[HSE06] cubic lanthanum hexaboride (#221): formation energy = -0.60 eV per atom; vs measured: formation enthalpy -400 kJ/mol (cubic hexaboride)
[SCAN] 1T-titanium diselenide (#164): calculated band gap = 0.00 eV; vs measured: band gap 0.08 eV (1T, normal (undistorted) phase, single crystal, ARPES)
[RPBE] orthorhombic thallium selenate (#62) (remark: it relaxed far from the starting structure): volume = 28.3 Å³ per atom; vs measured: volume 18.84 Å³/atom (291 K, diffraction)
[r²SCAN with spin-orbit coupling] SrBi2O6 (P-31m), on the r2SCAN structure: calculated band gap = 1.81 eV; vs measured: optical gap 2.0 eV (diffuse reflectance)